When cubic ScAg2Al (Fm-3m, No. 225) is calculated with revTPSS, the volume is 17 Å³/atom. When ScAg2Al (Fm-3m) is measured, the volume is 17.68 Å³/atom (diffraction).